Computed values

Formula  Symmetry  Case  Method  Remark  Result  experiment
Ga7AlP6Sb2  Pm  -  GFN1-xTB (tight binding)  -  volume per atom 23.6 Å³ per atom  -
ordered Cd0.5Zn0.5S  R3m  -  PBE  -  lowest ω_opt(Γ) (< 0 if imaginary) 55.93 cm-1  -
Zn4S2SeTe  P3m1  -  SCAN  -  electron effective mass m* 0.16 m_e  -
CoFeNi2  P4mm  +1% uniaxial strain along [001]  PBE  -  net spin moment 1.38 μ_B/atom  -
WPtSi  Pnma  -  PET-OMat-S (machine-learned potential)  -  bulk modulus 230 GPa  -
WTe2  -  sheet  LAK  -  electron affinity χ 3.61 eV  -
YSn3  Fm-3m  under an applied pressure of 2 GPa  LDA  -  electronic DOS in a window of about ±0.2 eV centered on the Fermi energy 0.709 states/eV per atom  -
TaRu2Ag  Fm-3m  -  PBE  -  volume per atom 15.7 Å³ per atom  -
InB3N4  P3m1  -  SevenNet-l3i5 (machine-learned potential)  -  E_form -0.30 eV per atom  -
Sr3HfVO7  I4mm  -  PBE  -  E_form -3.01 eV per atom  -
YScInN3  P3m1  +0.8% isotropic strain within the (10-10) plane  WC  -  calculated minimum direct band gap 1.936 eV  -
Mg6S5Se  P3m1  +2% isotropic strain within the (10-10) plane  SevenNet-0 (machine-learned potential)  -  E_strained − E_unstrained 4.980 meV atom⁻¹; mean in-plane stress σ∥ (positive = tensile) 1.663 GPa  -
RuPt2Ni  P4/mmm  -3.6% strain applied along the [110] axis  PET-OMAD-S (machine-learned potential)  -  lowest ω_opt(Γ) (< 0 if imaginary) 102.9 cm-1  -
ScPt3  Pm-3m  on the lattice of ScGa3  PBEsol  -  bulk modulus 155 GPa  -
Ga2S3  Imm2  under an applied pressure of 2 GPa  LDA  -  lowest ω_opt(Γ) (< 0 if imaginary) 80.56 cm-1; average high-frequency dielectric constant 6.834; mean long-wavelength refractive index 2.614  Ga2S3 (γ, F-43m) at ambient pressure: electronic permittivity = 5.8 (298 K, infrared reflectivity)
corundum-type Ti2O3  R-3c  -  LDA  -  volume per atom 10.0 Å³ per atom  volume = 10.53 Å³/atom (diffraction)
Ru2Ni2Cu  C2/m  -0.8% biaxial strain in the (100) plane  PBEsol  -  electronic DOS in a window of about ±0.2 eV centered on the Fermi energy 1.141 states/eV per atom; E_strained − E_unstrained 1.989 meV atom⁻¹; mean in-plane stress σ∥ (positive = tensile) -3.358 GPa  -
TaNb4CN4  Amm2  +2.25% shear strain between [010] and [100]  r²SCAN  -  mean nearest-neighbour distance 2.211 angstrom; min. Ta–1NN distance 2.195 angstrom; first-shell Ta bond distance (max.) 2.251 angstrom  -
Ni2GaBi  Pmn21  +1.6% isotropic strain within the (001) plane  PBE  -  unit-cell edge length a 4.112 angstrom; lattice parameter b 6.328 angstrom; unit cell dimension c 5.093 angstrom; density ρ 9.926 g cm⁻³; mean nearest-neighbour distance 2.544 angstrom; min. Ni–1NN distance 2.461 angstrom  -
ZrSnSe4  Cmmm  under an applied pressure of 3 GPa  LAK  -  calculated band gap Eg 0.00 eV  -
ordered Mg0.2Zn0.8O  R3m  +0.5% isotropic strain within the (0001) plane  PBEsol  -  volume per atom 11.9 Å³ per atom  -
InGa2PAs2  Imm2  -  PBE  -  E_form -0.32 eV per atom  -
NbMoSe2Te2  P-6m2  -  optB88-vdW  -  volume per atom 24.9 Å³ per atom  -
In3AlGa2P6  P31m  -2% biaxial strain in the (0001) plane  PBEsol  doubtful  static dielectric constant κ 12.4  -
MnFeCo  I4mm  -2% strain applied along the [110] axis  PBEsol  doubtful  calculated band gap Eg 0.00 eV  -
Ga2Al2P3As  Amm2  -  HSE03  -  calculated band gap Eg 1.91 eV  -
CaZrSi2  Amm2  -  PBEsol  -  first-shell Zr bond distance (max.) 3.044 angstrom  -
PbHfO2S  P4/mmm  under an applied pressure of 3 GPa  PBE  -  lowest ω_opt(Γ) (< 0 if imaginary) -155.4 cm-1  -
L12 Pd3Mn  Pm-3m  -  PBE  -  net spin moment 1.13 μ_B/atom  -
CrRuB  Pmma  -  PBE  -  volume per atom 10.4 Å³ per atom  -
Cd6Se5Te  Cm  +1.5% isotropic strain within the (010) plane  MACE-MPA-0 (machine-learned potential)  -  E_strained − E_unstrained 2.575 meV atom⁻¹; mean in-plane stress σ∥ (positive = tensile) 0.884 GPa  -
Cd2HgS2Se  Cm  -  Stillinger-Weber (force field)  -  volume per atom 25.9 Å³ per atom  -